Hf3TiN4 in R-3m by r²SCAN -> compression modulus 277 GPa
EuIrGa3 in No. 221 by r²SCAN -> compression modulus 107 GPa
ScMoGe in No. 62 by r²SCAN -> compression modulus 142 GPa
Fe47ZnGe16 in No. 139 by r²SCAN -> compression modulus 162 GPa
Rb3Ta(O2)4 (rubidium tetraperoxotantalate) in No. 121 by r²SCAN -> compression modulus 34 GPa
Bi2FeO6 in P42/mnm by r2SCAN+U -> compression modulus 156 GPa
Zr2GeTe in P63/mmc by r²SCAN -> compression modulus 86 GPa
NaTaSe2 in No. 194 by r2SCAN+rVV10 -> compression modulus 75 GPa
RbMg(CO3)F in P-62m by r²SCAN -> compression modulus 71 GPa
InSnTe in No. 166 by r2SCAN+rVV10 -> compression modulus 27 GPa
pyrochlore indium disilicate by r²SCAN -> compression modulus 263 GPa
BaSr2V2O8 in No. 166 by r2SCAN+U -> compression modulus 87 GPa
LiHoS2 in No. 166 by r2SCAN+rVV10 -> compression modulus 55 GPa
Tl2Hg5Te8 in No. 119 by r2SCAN+rVV10 -> compression modulus 33 GPa
Ba2SrIr in No. 71 by r2SCAN+rVV10 -> compression modulus 15 GPa
ScIr3B in No. 221 by r²SCAN -> compression modulus 257 GPa
ErZrN2 in No. 166 by r²SCAN -> compression modulus 225 GPa
LiSrBi in Pnma by r²SCAN -> compression modulus 32 GPa
Ta2Ni3Ge in No. 194 by r²SCAN -> compression modulus 231 GPa
IrSb6O12 in No. 148 by r²SCAN -> compression modulus 24 GPa
Ca2HfO4 in No. 61 by r²SCAN -> compression modulus 137 GPa
TaNbV in No. 42 by r²SCAN -> compression modulus 166 GPa
Hf3SiO in Cmcm by r2SCAN+rVV10 -> compression modulus 178 GPa
Ti2MnFe3 in No. 194 by r²SCAN -> compression modulus 124 GPa
Ba3CrO5 in No. 140 by r²SCAN -> compression modulus 78 GPa
Nb5Al3 in No. 140 by r²SCAN -> compression modulus 164 GPa
ordered In0.875Al0.125P in No. 216 by r2SCAN+rVV10 -> compression modulus 73 GPa
ZrSn2 in No. 70 by r²SCAN -> compression modulus 95 GPa
Na3Y(CO3)3 in No. 40 by r2SCAN+rVV10 -> compression modulus 74 GPa
Sc2Mg4Co in No. 139 by r²SCAN -> compression modulus 53 GPa
inverse spinel zinc orthostannate in No. 74 by r²SCAN -> compression modulus 163 GPa [expt.: Zn2SnO4 (inverse cubic spinel, Fd-3m): bulk modulus = 150 GPa (300 K, high-pressure synchrotron powder XRD)]
Sc7CrB16 in P6/mmm by GGA-PBEsol -> compression modulus 210 GPa